hcp Ni (space group P63/mmc) | GGA-PBEsol (remark: without LO-TO splitting) | highest phonon wavenumber at q = 0 (without LO–TO splitting): 305 cm^-1
BiSbSe3, two-dimensional crystal | PET-OMat-S (machine-learned potential) (remark: without LO-TO splitting) | highest phonon wavenumber at q = 0 (without LO–TO splitting): 193 cm^-1
ordered Ge0.5Si0.5O2 (space group Cmmm), -2% biaxial strain in the (100) plane | GGA-PBEsol (remark: without LO-TO splitting) | highest phonon wavenumber at q = 0 (without LO–TO splitting): 920 cm^-1
CaHgBi (space group F-43m) | PBE+D3 (remark: without LO-TO splitting) | highest phonon wavenumber at q = 0 (without LO–TO splitting): 138 cm^-1
GeBiSbSe4, two-dimensional crystal | GGA-PBEsol (remark: without LO-TO splitting) | highest phonon wavenumber at q = 0 (without LO–TO splitting): 204 cm^-1
Cd2HfZrO6 (space group P4/mmm) | SevenNet-0 (machine-learned potential) (remark: without LO-TO splitting) | highest phonon wavenumber at q = 0 (without LO–TO splitting): 818 cm^-1
Mg3ScGaO6 (space group R3m) | SevenNet-l3i5 (machine-learned potential) (remark: without LO-TO splitting) | highest phonon wavenumber at q = 0 (without LO–TO splitting): 648 cm^-1
Ge3Si7 (space group I-4m2) | PET-OMat-S (machine-learned potential) (remark: without LO-TO splitting) | highest phonon wavenumber at q = 0 (without LO–TO splitting): 492 cm^-1; vs experiment: Ge3Si7 (alloy, Fd-3m): highest zone-centre phonon = 499 cm⁻¹ (film, Raman)